At the HSE06 + spin-orbit coupling level, CB electrons in Ba1 Ca1 Mg1 P2 [Cmc21, orthorhombic] shows a Seebeck coefficient α for a doping density of 1e+18/cm³ at 300 K of -396 μV/K, a Seebeck coefficient α for a doping density of 1e+19/cm³ at 300 K of -206 μV/K, a Seebeck coefficient α for a doping density of 1e+20/cm³ at 300 K of -66 μV/K and a Seebeck coefficient α for a doping density of 1e+21/cm³ at 300 K of -30 μV/K.
At the r2SCAN+rVV10 level, Bi2 Se6 Sn3 [R-3m, rhombohedral] shows a F_vib(50 K) of 16 meV atom⁻¹, a F_vib(100 K) of 8 meV atom⁻¹, a F_vib(200 K) of -23 meV atom⁻¹, a F_vib(298 K) of -65 meV atom⁻¹, a F_vib(600 K) of -241 meV atom⁻¹ and a F_vib(1000 K) of -535 meV atom⁻¹.
At the r2SCAN level, alpha-AlO(OH) (at 600 K) shows a 50% thermal conductivity accumulation frequency at 100 nm grain size of 223 cm-1 and a 90% thermal conductivity accumulation frequency at 100 nm grain size of 486 cm-1.
At the r2SCAN + spin-orbit coupling level, electrons in TmP [Fm-3m] (remark: The undoped crystal's own electrons and holes change the coefficient by 10 μV/K or more up to 10²⁰ per cm³ at 300 K, up to 10²¹ at 600 K and up to 10²¹ at 900 K, and the second set's often at heavier doping and lower temperature too. Those values hang on the overlap, and on giving electrons and holes the same relaxation time. r2SCAN can close a real gap. In the DFT code and without spin-orbit coupling, HSE06 gives these bands no gap) shows a Seebeck coefficient α for a doping density of 1e+18/cm³ at 600 K of -9 μV/K, a Seebeck coefficient α for a doping density of 1e+19/cm³ at 600 K of -10 μV/K, a Seebeck coefficient α for a doping density of 1e+20/cm³ at 600 K of -12 μV/K and a Seebeck coefficient α for a doping density of 1e+21/cm³ at 600 K of -25 μV/K.
At the r2SCAN level, Ge1 In1 O3 [P-31m, trigonal] shows a NN Ge–O separation of 1.79 Å and a NN In–O separation of 2.16 Å.
At the r2SCAN level, Mn2SiSe4 olivine shows an averaged Mn self-IFC of 62 N/m, an averaged Si self-IFC of 234 N/m and an averaged Se self-IFC of 120 N/m.
According to r2SCAN, η-Ta2N3 [Pnma, orthorhombic] (remark: has imaginary modes) has a minimum phonon frequency (negative if imaginary) of -117 cm-1 and a maximum phonon frequency of 793 cm-1.
According to r2SCAN+rVV10, gamma-In2Se3 has a maximum phonon frequency of 241 cm-1, a maximum ω_LO(Γ) of 241 cm-1, a centroid of the phonon DOS of 132 cm-1, a Debye temperature Θ_D based on the mean phonon frequency ⟨ω⟩ of 253 K, a largest phonon band gap of 9 cm-1 and a ZPE of 24.5 meV atom⁻¹.
According to r2SCAN + spin-orbit coupling, positive charge carriers (holes) in As1 Cu1 Ge1 S1 [R3m, rhombohedral] (remark: The undoped crystal's own electrons and holes change the coefficient by 10 μV/K or more up to 10²⁰ per cm³ at 300 K, up to 10²⁰ at 600 K and up to 10²¹ at 900 K, and the second set's often at heavier doping and lower temperature too. Those values, of which some even have their sign reversed, hang on the overlap, and on giving electrons and holes the same relaxation time. r2SCAN can close a real gap. HSE06 gives these bands a gap of 0.40 eV) has a Seebeck coefficient α for a doping density of 1e+18/cm³ at 900 K of -81 μV/K, a Seebeck coefficient α for a doping density of 1e+19/cm³ at 900 K of -77 μV/K, a Seebeck coefficient α for a doping density of 1e+20/cm³ at 900 K of -32 μV/K and a Seebeck coefficient α for a doping density of 1e+21/cm³ at 900 K of 94 μV/K.
According to r2SCAN + spin-orbit coupling, positive charge carriers (holes) in Ca1 O6 Si1 Te1 [P312, trigonal] (remark: The holes are so heavy that they may hop rather than move in bands, which the calculation assumes) has a Seebeck coefficient α for a doping density of 1e+18/cm³ at 900 K of 913 μV/K, a Seebeck coefficient α for a doping density of 1e+19/cm³ at 900 K of 714 μV/K, a Seebeck coefficient α for a doping density of 1e+20/cm³ at 900 K of 516 μV/K and a Seebeck coefficient α for a doping density of 1e+21/cm³ at 900 K of 318 μV/K.
Experiment gives Zn3V2O8 (Cmce) a linear thermal expansion coefficient of 18.1 10⁻⁶/K (298 to 873 K, mean coefficient) and a linear thermal expansion coefficient of 13.2 10⁻⁶/K (along c, 299 to 873 K, mean coefficient). According to r2SCAN, α-Zn3V2O8 has an α_a (300 K) of 20.0 10⁻⁶/K, an axial thermal expansivity (1/b)(db/dT) at 300 K of 9.3 10⁻⁶/K and a linear thermal expansion coefficient along the c axis at 300 K of 0.6 10⁻⁶/K.
According to r2SCAN+rVV10, Co1 Cs2 S2 [Ibam, orthorhombic] has a first moment of the normalized cesium partial phonon density of states of 61 cm-1, a first moment of the normalized cobalt partial phonon density of states of 165 cm-1 and a first moment of the normalized sulfur partial phonon density of states of 200 cm-1.
According to r2SCAN, Ba4InNb3O12 [Im-3m] (remark: has imaginary modes; without LO-TO splitting) has an ω_max(Γ) of 766 cm-1.
At the r2SCAN+U and HSE06 level, Hf1 Mn1 O8 Sb2 [Cmmm, orthorhombic] shows a low-frequency dielectric constant of 13.6.
At the r2SCAN+rVV10 and r2SCAN level, Be1 Te2 Zn1 [Pmn21, orthorhombic] shows an electron Fröhlich coupling constant of 0.416, a polaron binding energy E_pol (electron) of 14 meV, an electron polaron effective mass of 0.43 m₀, a hole Fröhlich parameter α_h of 0.401, a binding energy E_pol of a hole polaron of 14 meV and a mean longitudinal optical phonon energy of 34 meV.
According to HSE06 + spin-orbit coupling, electrons in LaMgSn2 [I-42m] has a Seebeck coefficient α for a doping density of 1e+18/cm³ at 600 K of 4 μV/K, a Seebeck coefficient α for a doping density of 1e+19/cm³ at 600 K of 3 μV/K, a Seebeck coefficient α for a doping density of 1e+20/cm³ at 600 K of 2 μV/K and a Seebeck coefficient α for a doping density of 1e+21/cm³ at 600 K of 1 μV/K.